Al2NP (space group P3m1, No. 156), at 3 GPa by r²SCAN -> theoretical band gap 0.00 eV
MgS (space group P63mc, No. 186), -1.5% uniaxial strain along [1-100], other dimensions held by HSE06@PBE -> theoretical band gap 4.45 eV
Co2Si (space group P63/mmc, No. 194), at 16 GPa by rSCAN -> theoretical band gap 0.00 eV; vs experiment: Co2Si (Pnma) at ambient pressure: band gap = 0 eV (metallic, no gap)
tetragonal rutile SnO2, started as rutile by PBE -> theoretical band gap 0.68 eV; vs experiment: band gap = 3.6 eV (300 K, optical)
ordered Si0.5Sn0.5 (space group Pm-3m, No. 221) by vdW-DF-cx -> theoretical band gap 0.00 eV
ScCu2InO4 (space group P-3m1, No. 164) by LDA -> theoretical band gap 0.45 eV
CsI (space group Fm-3m, No. 225), +3% biaxial strain in the (111) plane by GW (G0W0@PBE) -> theoretical band gap 5.89 eV; vs experiment: unstrained CsI (phase not stated): band gap = 6.2 eV (Tl-activated, approximate)
willemite-II Si3N4 (space group I-43d), -2.4% biaxial strain in the (111) plane by PBEsol -> theoretical band gap 3.87 eV; vs experiment: unstrained Si3N4 (amorphous): band gap = 5.0 eV (298 K)
Ba2AlTaO6 (space group P4/mmm, No. 123) by PBEsol -> theoretical band gap 0.77 eV
2H-CuInO2 by GW (G0W0@PBEsol) -> theoretical band gap 1.54 eV
Li2MnCoP2 (space group P-4m2, No. 115), +1% biaxial strain in the (001) plane by PBE+rVV10L -> theoretical band gap 0.00 eV
ordered Sn0.5Si0.5C (space group P-4m2, No. 115), -3% biaxial strain in the (110) plane by PBEsol -> theoretical band gap 0.77 eV
ordered Mg0.75Cd0.125Zn0.125O (space group P2/m, No. 10), +0.5% biaxial strain in the (010) plane by HSE06@PBE -> theoretical band gap 4.34 eV
Cs2TiWBr6 (space group P-3m1, No. 164), on the lattice of Cs2TiWI6 by PBE -> theoretical band gap 0.00 eV
Ge3P4 (space group P63/m, No. 176) by HSE06 -> theoretical band gap 0.00 eV
CsNa2CuSe2 (space group P4mm, No. 99), on the lattice of CsNa2CuTe2 by PBEsol -> theoretical band gap 0.50 eV
ordered Cd0.5Hg0.5S (space group P-6m2, No. 187) by HSE06@PBE -> theoretical band gap 0.99 eV
Ga4C (space group R-3m, No. 166) by PBE -> theoretical band gap 0.00 eV
VWC2 (space group R-3m, No. 166) by vdW-DF-C09 -> theoretical band gap 0.00 eV
MgFeGe (space group P-62m, No. 189) by r²SCAN -> theoretical band gap 0.00 eV
TiAl (space group R-3m, No. 166) by RPBE -> theoretical band gap 0.00 eV; vs experiment: TiAl (phase not stated): band gap = 0 eV (metallic, no gap)
ordered Sc0.5Ga0.5N (space group Pna21, No. 33) by PBEsol -> theoretical band gap 3.20 eV
Ba2SnTiO6 (space group Amm2, No. 38) by r²SCAN -> theoretical band gap 2.84 eV
Ge2Y2Te5 (space group P-3m1) by GW (G0W0@PBE) -> theoretical band gap 1.30 eV